optB86b-vdW predicts that Bi2Te3·4H2O (Cm, #8) has a cell volume per atom of 17.3 Å³/atom.

r2SCANh predicts that KHI2 (Immm, #71) (remark: without LO-TO splitting) has a highest Γ-point phonon frequency of 596 cm⁻¹.

HSE06 predicts that TiSnO4 (I-4m2, #119) has a theoretical E_gap of 4.01 eV.

r2SCAN, intrinsic part, bands filled at 300 K gives Bi2Te (P-3m1, #164) a SHC for spin along the spin-current direction (r2SCAN) of 52 ħ/e S/cm and an intrinsic spin Hall conductivity calculated with r²SCAN of 69 ħ/e S/cm.

r2SCAN, harmonic predicts that IrZn5 (P3m1) (element: Zn) has a min ω_opt(Γ) (r2SCAN, < 0 if imaginary) of 34 cm⁻¹, a r2SCAN wavenumber of the highest optical mode at Γ excluding the non-analytical term of 243 cm⁻¹, a lowest phonon frequency at cell-doubling wave vectors from r2SCAN (negative values denote imaginary modes) of 27 cm⁻¹, a largest imaginary phonon frequency (r2SCAN, given as negative, 0 if none) of 0 cm⁻¹, a maximum phonon frequency (r2SCAN) of 246 cm⁻¹ and a centre of gravity of the r²SCAN vibrational density of states of 136 cm⁻¹.

Experimentally, KTaO3 (Pm-3m) has a thermal conductivity of 13.1 W/(m K) (300 K). r2SCAN gives KTaO3 (potassium tantalum oxide) (Pm-3m, #221) (temperature: 300) a highest principal lattice thermal conductivity (LTC) at 300 K from an r2SCAN phonon BTE calculation of 10.51 W/m-K, a r2SCAN-BTE orientationally averaged lattice thermal conductivity at 300 K in the isotopically pure limit of 10.56 W/m-K, a relative weight of four-phonon processes in the scattering of heat-conducting phonons at 300 K (r2SCAN Boltzmann transport) of 24.3 %, a phonon MFP at 50% of cumulative κL at 300 K from the Boltzmann transport equation with r2SCAN of 6.8 nm, a BTE-calculated LTC along the a axis at 300 K using r2SCAN of 10.51 W/m-K and a r2SCAN lattice thermal conductivity κL in the b direction at 300 K from the phonon Boltzmann equation of 10.51 W/m-K.

Boltzmann equation in r2SCAN predicts that ScAl2V8(BO3)11 (R32, #155) (temperature: 300) has an average phonon linewidth-to-frequency ratio at 300 K from the Boltzmann transport equation with r2SCAN of 0.66 % and a r2SCAN BTE coherent share of κ_lat at 300 K of 6.09 %.

r2SCAN gives a Pb3Sb4O9(11-23) slab (R3c, #161) a γ_surf of 0.30 J/m2.